DFT results

SevenNet-l3i5+D3(BJ) (machine-learned potential) run on Be5SSe4 (R3m) finished: volume per atom = 16.2 Å³/atom
HSE06 hybrid DFT run on GaInPSb (R3m) finished: volume per atom = 27.4 Å³/atom
optB88-vdW run on CCoPdY2 (P4/mmm) finished: volume per atom = 17.7 Å³/atom
DFT (PBEsol) run on As5BGa3In (R3m) finished: volume per atom = 21.9 Å³/atom
HISS run on Cs3CuF6 (P-1), at 6 GPa finished: volume per atom = 18.1 Å³/atom
rev-vdW-DF2 run on GePdTi (P-62m), +1% uniaxial strain along [11-20] finished: volume per atom = 15.6 Å³/atom [experiment: unstrained GePdTi (P-62m): volume 15.52 Å³/atom (293 K, diffraction)]
DFT (PBEsol) run on Au3InSc4 (R-3m), at 3 GPa finished: volume per atom = 19.0 Å³/atom
mBEEF run on AlGaNP (P-4m2) finished: volume per atom = 15.1 Å³/atom